Computed values

Crystal; Space group; Case; Theory; Remark; Result; observed
orthorhombic LuFeO₃; Pnma; -; revPBE+D3; -; calculated bandgap energy 0.65 eV; optical gap 2.06 eV (orthorhombic perovskite, powder, UV-visible absorbance)
B2 CoAl; Pm3̄m; -; DFT (PBE); -; volume per atom 11.6 Å3/atom; -
cubic CaTiO₃; Pm3̄m; -; r2SCAN meta-GGA; -; cohesive energy E_coh 6.44 eV atom⁻¹; -
hexagonal SmPd₂Al₃; P6/mmm; -; DFT-LDA; -; E_form -0.88 eV atom⁻¹; -
cubic perovskite CsCaCl₃; -; -; DFT (PBE); -; E_form -2.33 eV atom⁻¹; -
orthorhombic Cs₂ZnGe₃Se₈; P2₁2₁2₁; structure relaxed with r2SCAN+rVV10; r2SCANh; -; calculated E_g^dir 2.31 eV; band gap 2.31 eV (orthorhombic)
BaSm2CuO5; Pnma; -; RPBE; of the electrons alone, at long wavelengths; "optical index n 2.51; refractive index anisotropy (Δn) 0.456"; -
tetragonal Sr₂ZnSn₂OS₆; P4̄2₁m; -; r2SCAN0; -; calculated E_g^dir 4.27 eV; band gap 3.52 eV
cristobalite-like BPO₄; -; -; r2SCAN meta-GGA; of the electrons alone, at long wavelengths; refractive index anisotropy (Δn) 0.00666; size of the birefringence 0.0056 (at 589 nm)
Ca3Cr2Si3O12; Ia-3d; -; BLYP; -; E_form -2.87 eV atom⁻¹; formation enthalpy -6034.6 kJ/mol (uvarovite, 298 K)
Sr2Bi2O5; Pnma; on the r2SCAN structure; r2SCAN0; -; calculated bandgap energy 4.15 eV; -
Na2SO3; P-3; -; r2SCAN0; -; volume per atom 12.8 Å3/atom; volume 13.10 Å³/atom (diffraction)
monoclinic Sn₂P₂Se₆; P2₁/c; structure relaxed with r2SCAN+rVV10; mTASK; -; calculated bandgap energy 1.97 eV; band gap 1.73 eV (single crystal)
rock-salt CaO; Fm-3m; -; vdW-DF3-opt2; -; bulk modulus B_0 115 GPa; bulk modulus 112 GPa (300 K, adiabatic)
O'3-NaNiO2; C2/m; -; B3LYP; -; volume per atom 10.1 Å3/atom; volume 9.98 Å³/atom (diffraction)
α-Co; P6₃/mmc; -; r2SCAN, Reuss's bound at 300 K; -; bulk modulus B_0 213 GPa; bulk modulus 196 GPa (hcp, extrapolated to 0 K)